Calculated properties

CoAlF6 (space group R-3, No. 148) by r²SCAN => largest spin moment on one atom 3.229 μB
rocksalt TiN (space group Fm$\bar{3}$m), under biaxial strain of +1.2% in the (111) plane by DFT-LDA => resistivity times mean free path, ρλ (in the basal plane) 6.018 10⁻¹⁶ Ω m², resistivity times mean free path, ρλ (along c) 5.789 10⁻¹⁶ Ω m², energy relative to the unstrained cell 4.781 meV/atom, mean in-plane stress, positive in tension 7.184 GPa
KRhSe$_2$ (space group P$\bar{3}$m1) by PET-OMat-S (machine-learned potential) => energy of formation -0.72 eV/atom
YFe$_2$Si$_2$ (space group I4/mmm) by SevenNet-l3i5 (machine-learned potential) => lowest optical phonon at the zone centre (negative if imaginary) 142.6 cm⁻¹
CGe$_2$Pb$_5$ (space group I$\bar{4}$2m) by HSE => density of states within about 0.4 eV of the Fermi level 0.192 states/eV per atom
monoclinic Sb2SSeTe (space group P21/m, monoclinic), +1% (010) biaxial strain by vdW-DF-cx (remark: doubtful: the gap is so narrow that the bands may be crossed or inverted) => calculated smallest direct gap 0.327 eV
Na$_4$H$_2$O$_2$BrCl (space group Pm) by AM05 (remark: doubtful) => hole mass (harmonic mean over directions) 1.202 m_e
Hf$_3$S$_2$Se$_2$Te$_2$ (space group P3m1), under biaxial strain of -1.5% in the (0001) plane by rVV10 => volume 26.0 Å³/atom
Mg$_4$Te$_3$Se (space group P6$_3$mc) by MS2 => energy of mixing from MgTe and MgSe in the P63mc structure 8.957 meV/atom
ZnN$_6$ (space group C2), under biaxial strain of -0.8% in the (001) plane by r²SCAN => static permittivity 5.1
SrGeF$_6$ (space group Fm$\bar{3}$m), under biaxial strain of -1.2% in the (111) plane by rev-vdW-DF2 => calculated smallest direct gap 5.841 eV
In (space group I4/mmm), -0.8% [110] uniaxial strain by GGA-PBEsol => volume 25.5 Å³/atom; vs experiment: unstrained In (I4/mmm): volume 26.14 Å³/atom (diffraction)
Ag$_3$BiS$_4$ (space group I$\bar{4}$2m) by PET-OMAD-S (machine-learned potential) => lowest optical phonon at the zone centre (negative if imaginary) 35.80 cm⁻¹
Sr$_2$CaAl$_3$ (space group P4/mmm) by DFT-LDA (remark: doubtful: it includes the strain energy of another functional's geometry) => energy of formation -0.16 eV/atom
GaAl$_4$As$_4$Sb (space group I$\bar{4}$m2) by PET-OMat-S (machine-learned potential) (remark: without LO-TO splitting) => top optical phonon 369 cm-1
AlSiCN (space group P3m1), under biaxial strain of -1.5% in the (11$\bar{2}$0) plane by GGA-PBEsol => lowest optical phonon at the zone centre (negative if imaginary) 240.5 cm⁻¹, mean lattice thermal conductivity at 300 K 320.0 W/(m K), lattice thermal conductivity across the c axis at 300 K 359.6 W/(m K), lattice thermal conductivity along the c axis at 300 K 241.0 W/(m K), mean lattice thermal conductivity at 300 K with a single isotope of each element 331.1 W/(m K)
Ti$_4$RuCu (space group P4/mmm) by HSE03 (remark: without LO-TO splitting) => top optical phonon 340 cm-1
MgIn2Se4 (space group P-42m) by RS-DDH+SOC => calculated band gap 2.13 eV
Ti$_2$Pt$_2$GeSi (space group R3m) by WC => calculated band gap 0.89 eV
NbPd$_2$ (space group C2/m) by GGA-PBEsol => density of states within about 0.4 eV of the Fermi level 0.629 states/eV per atom, highest zone-centre vibration of the computed cell 235.2 cm⁻¹
Y$_6$Pt$_3$Al$_2$Ga (space group C2) by optB86b-vdW (remark: doubtful: it includes the strain energy of another functional's geometry) => energy of formation -0.89 eV/atom
KRbBr2F2 (space group I4mm) by r²SCAN => volume 25.4 Å³/atom
Ta$_4$GeP$_3$ (space group C2) by r2SCAN+SOC => volume 16.2 Å³/atom
Cs5HBrF3 (space group Cm, No. 8) by r²SCAN => mean electronic relative permittivity 2.450, long-wavelength refractive index (mean over directions) 1.565
Zr$_3$TaC$_2$N$_2$ (space group R$\bar{3}$m), under biaxial strain of -1.5% in the (0001) plane by GGA-PBEsol => density of states within about 0.2 eV of the Fermi level 0.294 states/eV per atom, energy relative to the unstrained cell 9.001 meV/atom, mean in-plane stress, positive in tension -8.286 GPa
Sc$_3$AlN$_4$ (space group I4/mmm), under biaxial strain of -1% in the (001) plane by vdW-DF-cx => volume 10.5 Å³/atom
RuRhPtAl$_3$ (space group Amm2), under biaxial strain of -3% in the (001) plane by GGA-PBEsol => volume 12.9 Å³/atom
PdAuAgIn (space group Pmmm), at the lattice parameters of PdAuCuIn by r²SCAN => phonon-limited resistivity at 300 K 6.2 μΩ cm
Sc$_3$InN$_4$ (space group Pm$\bar{3}$m) by GGA-PBEsol => volume 11.5 Å³/atom
Cs2PbH4 (space group I4/mmm) by GGA-PBEsol => lowest optical phonon at the zone centre (negative if imaginary) -1091 cm⁻¹
Cs$_3$KGaI$_5$ (space group P1) by SG4 (remark: doubtful: it includes the strain energy of another functional's geometry) => energy of mixing from K4GaI5 and Cs4GaI5 in the I4 structure 6.754 meV/atom
Ba2BiInS5 (space group Cmc21) by PET-OMat-S+D3(BJ) (machine-learned potential) => energy of formation -1.40 eV/atom